First-principles data

EuCuAs (I41md) | PBEsol | density of states within about 0.2 eV of the Fermi level: 1.764 states/eV per atom | spin polarisation near the Fermi level: 98.02 % | largest spin moment on one atom: 6.528 μB [measured: EuCuAs (P63/mmc): ordered moment = 6.95 μB (for Eu, at 1.5 K, by neutron diffraction, on a powder)]
NdPt2Si2 (I4/mmm) | MACE-MPA-0 (machine-learned potential) | volume: 17.9 Å³ per atom
Ag2HgSiSSe3 (Cm) | PBEsol | median energy of the optical transitions: 3.326 eV
Ti3Mg5 (Pmmm) | PBEsol | theoretical band gap: 0.00 eV
CdAlNO (Pmc21), on the lattice of ZnAlNO | r²SCAN (remark: doubtful) | hole mass (harmonic mean over directions): 0.967 m_e
CeRuSbO (P4/nmm) | PBEsol | transverse speed of sound in a polycrystal: 2.391 km/s | elastic Debye temperature: 302.3 K
LuBiO4 (P21/c), +1% uniaxial strain along [001], other dimensions held | r²SCAN | energy relative to the unstrained cell: 0.873 meV/atom | uniaxial stress, positive in tension: 2.150 GPa
Sn5HgSe6 (C2/m) | r²SCAN | density: 6.590 g/cm³ | mean distance to the nearest neighbour: 2.949 Å | lattice constant a: 7.305 Å | lattice constant b: 12.68 Å | lattice constant c: 7.305 Å | β of the conventional cell: 109.2 °